Calculated properties

Task: estimate the DFT-r2SCAN result for Si5C (P3m1) ((0001)-plane biaxial strain: +1.6%).
Answer: density of states within about 0.2 eV of the Fermi energy 0.041 states/eV per atom, E_strain 5.810 meV/atom and mean in-plane normal stress in the tension-positive convention 3.462 GPa

Q: What does DFT-PBEsol give for hexagonal close-packed rhodium (8 GPa)?
A: The density of states within about 0.2 eV of the Fermi energy is 1.557 states/eV per atom, the directionally averaged bare plasma frequency is 8.693 eV, the ωp (basal plane) is 8.134 eV, the Drude plasma frequency for light polarized along c is 9.713 eV, the direction-averaged ρλ is 3.603 10⁻¹⁶ Ω m² and the resistivity–mean free path product in the basal plane is 4.446 10⁻¹⁶ Ω m².
Experiment gives Rh (Fm-3m) a product of resistivity and mean free path of 4.5 10⁻¹⁶ Ω m² (film, by Fuchs' model, Fuchs-Sondheimer fit of resistivity against thickness). Experiment gives Rh (Fm-3m) at ambient pressure a plasma energy of 4.16 eV (from infrared Drude fit, optical).

Task: estimate the HISS result for CaZnSi (P6_3/mmc).
Answer: density of states within about 0.2 eV of the Fermi energy 0.078 states/eV per atom

Task: estimate the MS-B86bl result for Ti4AlAsN2 (P-6m2).
Answer: density of states within about 0.2 eV of the Fermi energy 0.444 states/eV per atom